- NbW₃S₇Se (Pm), biaxially strained by -1% in the (001) plane: PBE+D3(BJ) lattice constant a 5.503 Å, lattice parameter b 3.175 Å, unit-cell edge length c 12.10 Å, ρ 7.447 g/cc, average distance from each atom to its closest neighbor 2.417 Å, distance from tungsten to the closest atom in its first coordination shell 2.400 Å
- Li₂CuW₂O₈ (P1̄), -1.5% strain applied along the [100] axis: PBE lattice constant a 5.015 Å, lattice parameter b 5.490 Å, unit-cell edge length c 5.988 Å, ρ 6.573 g/cc, average distance from each atom to its closest neighbor 1.889 Å, distance from lithium to the closest atom in its first coordination shell 2.024 Å [experiment: Li2CuW2O8 (P-1): a = 4.962, b = 5.492, c = 5.884 Å (powder XRD, on the paper's own axes)]
- NaH₂AlCO₅ (Imma), +2% strain applied along the [001] axis: PBEsol lattice constant a 5.584 Å, lattice parameter b 6.652 Å, unit-cell edge length c 10.47 Å, ρ 2.458 g/cc, average distance from each atom to its closest neighbor 1.345 Å, distance from sodium to the closest atom in its first coordination shell 2.401 Å [experiment: NaH2AlCO5 (Imma): a = 5.585, b = 6.759, c = 10.425 Å (diffraction, on the paper's own axes); unstrained NaH2AlCO5 (dawsonite, Imma): density 2.434 g/cm³ (X-ray cell)]
- ZrCuSiAs (P4/nmm): PBEsol lattice constant a 3.639 Å, unit-cell edge length c 9.517 Å, ρ 6.792 g/cc, average distance from each atom to its closest neighbor 2.574 Å [experiment: a = 3.674, c = 9.571 Å]
- InBNAs (P3m1): r2SCAN lattice constant a 3.451 Å, unit-cell edge length c 5.798 Å, ρ 5.957 g/cc, average distance from each atom to its closest neighbor 1.845 Å
- Pt₃CoGeSi₃ (Pm), pressurized to 16 GPa: PBEsol lattice constant a 5.300 Å, lattice parameter b 3.461 Å, unit-cell edge length c 5.823 Å, ρ 12.45 g/cc, average distance from each atom to its closest neighbor 2.325 Å
- cubic BaTiO₃: PBEsol lattice constant a 3.979 Å, ρ 6.149 g/cc, average distance from each atom to its closest neighbor 2.154 Å, distance from barium to the closest atom in its first coordination shell 2.813 Å, longest Ba bond length in the first coordination shell 2.813 Å [experiment: a = 4 Å (cubic perovskite), density 6.02 g/cm³ (cubic)]
- BaCaW₂O₈ (I4̄), biaxially strained by -1% in the (001) plane: PBEsol lattice constant a 5.391 Å, unit-cell edge length c 12.03 Å, ρ 6.394 g/cc, average distance from each atom to its closest neighbor 1.918 Å, distance from tungsten to the closest atom in its first coordination shell 1.783 Å, longest W bond length in the first coordination shell 1.787 Å
- Ni₂Zn₃Si (Fd3̄m): PBE lattice constant a 10.73 Å, ρ 7.337 g/cc, average distance from each atom to its closest neighbor 2.420 Å, distance from zinc to the closest atom in its first coordination shell 2.497 Å, longest Zn bond length in the first coordination shell 2.850 Å [experiment: a = 10.718 Å (eta (unfilled Ti2Ni type))]
- In₃Ga₂Sb₅ (Cm), +2.4% strain applied along the [100] axis: r2SCAN lattice constant a 15.32 Å, lattice parameter b 4.503 Å, unit-cell edge length c 11.10 Å, ρ 5.489 g/cc, average distance from each atom to its closest neighbor 2.741 Å, distance from gallium to the closest atom in its first coordination shell 2.673 Å
- La₂CoSnO₆ (P4/mmm), pressurized to 3 GPa: PBEsol lattice constant a 3.917 Å, unit-cell edge length c 7.884 Å, ρ 7.572 g/cc, average distance from each atom to its closest neighbor 2.070 Å, distance from cobalt to the closest atom in its first coordination shell 1.909 Å, longest Co bond length in the first coordination shell 1.958 Å
- CoZn₂V₂O₈ (C2/c): PBE+U lattice constant a 18.58 Å, lattice parameter b 5.847 Å, unit-cell edge length c 5.070 Å, angle between the a and c axes of the conventional cell 90.60 °
- TiMoCo₂Si₂ (Pmc2₁), pressurized to 8 GPa: PBEsol lattice constant a 3.557 Å, lattice parameter b 6.810 Å, unit-cell edge length c 5.970 Å, ρ 7.301 g/cc, average distance from each atom to its closest neighbor 2.326 Å, distance from molybdenum to the closest atom in its first coordination shell 2.508 Å
- TiNbGe₂ (Cmmm): PBEsol lattice constant a 3.601 Å, lattice parameter b 4.696 Å, unit-cell edge length c 7.589 Å, ρ 7.402 g/cc, average distance from each atom to its closest neighbor 2.597 Å
- In₆SbBi₅ (Pmm2), biaxially strained by +2% in the (001) plane: PBE lattice constant a 5.077 Å, lattice parameter b 15.23 Å, unit-cell edge length c 4.864 Å, ρ 8.195 g/cc, average distance from each atom to its closest neighbor 3.146 Å, distance from indium to the closest atom in its first coordination shell 3.090 Å
- Pb₃HgVP₄ (P4̄3m): PBEsol lattice constant a 6.214 Å, ρ 6.899 g/cc, average distance from each atom to its closest neighbor 2.547 Å, distance from vanadium to the closest atom in its first coordination shell 2.239 Å, longest V bond length in the first coordination shell 2.239 Å
- MgZnO₂ (Pmn2₁), -2.4% strain applied along the [001] axis: PBE lattice constant a 3.323 Å, lattice parameter b 11.46 Å, unit-cell edge length c 5.102 Å, ρ 4.157 g/cc, average distance from each atom to its closest neighbor 1.988 Å, distance from oxygen to the closest atom in its first coordination shell 1.978 Å
- CoNiGeSi (P2₁/m), biaxially strained by -1% in the (010) plane: PBEsol lattice constant a 5.189 Å, lattice parameter b 3.259 Å, unit-cell edge length c 5.776 Å, ρ 7.423 g/cc, average distance from each atom to its closest neighbor 2.278 Å, distance from nickel to the closest atom in its first coordination shell 2.281 Å
- In8GeSiO16 (P-1), at 4 GPa: PBEsol lattice constant a 6.336 Å, lattice parameter b 6.508 Å, unit-cell edge length c 8.288 Å, ρ 6.516 g/cc, average distance from each atom to its closest neighbor 1.965 Å, distance from oxygen to the closest atom in its first coordination shell 1.743 Å
- NaMnF₄ (P2₁/c), biaxially strained by +2% in the (001) plane: PBE lattice constant a 5.938 Å, lattice parameter b 5.098 Å, unit-cell edge length c 5.824 Å, ρ 3.066 g/cc, average distance from each atom to its closest neighbor 1.942 Å, distance from manganese to the closest atom in its first coordination shell 1.851 Å [experiment: NaMnF4 (P21/c): a = 5.736, b = 4.892, c = 5.748 Å (single crystal, single-crystal X-ray diffraction, on the paper's own axes)]
- WMoRu₆ (P6̄m2), -2% strain applied along the [0001] axis: PBE lattice constant a 5.530 Å, unit-cell edge length c 4.274 Å, ρ 13.00 g/cc, average distance from each atom to its closest neighbor 2.666 Å, distance from molybdenum to the closest atom in its first coordination shell 2.664 Å, longest Mo bond length in the first coordination shell 2.765 Å
- Ti₂CSn MAX phase, biaxially strained by +1.6% in the (0001) plane: PBEsol lattice constant a 3.190 Å, unit-cell edge length c 13.51 Å, ρ 6.316 g/cc, average distance from each atom to its closest neighbor 2.339 Å, distance from titanium to the closest atom in its first coordination shell 2.140 Å, longest Ti bond length in the first coordination shell 2.140 Å [experiment: unstrained Ti2CSn (211 MAX phase, hexagonal, P63/mmc): a = 3.164, c = 13.69 Å (powder, 300 K, synchrotron XRD); unstrained Ti2CSn (P63/mmc): density 6.4 g/cm³ (theoretical density from lattice parameters)]
- SnWO5 (I4mm): PBEsol lattice constant a 5.300 Å, unit-cell edge length c 9.314 Å, ρ 4.856 g/cc, average distance from each atom to its closest neighbor 1.860 Å, distance from tin to the closest atom in its first coordination shell 1.984 Å, longest Sn bond length in the first coordination shell 2.005 Å
- HfZr₂N₃ (P6̄m2), biaxially strained by +1% in the (0001) plane: PBEsol lattice constant a 3.179 Å, unit-cell edge length c 16.20 Å, ρ 9.440 g/cc, average distance from each atom to its closest neighbor 2.275 Å, distance from hafnium to the closest atom in its first coordination shell 2.268 Å, longest Hf bond length in the first coordination shell 2.271 Å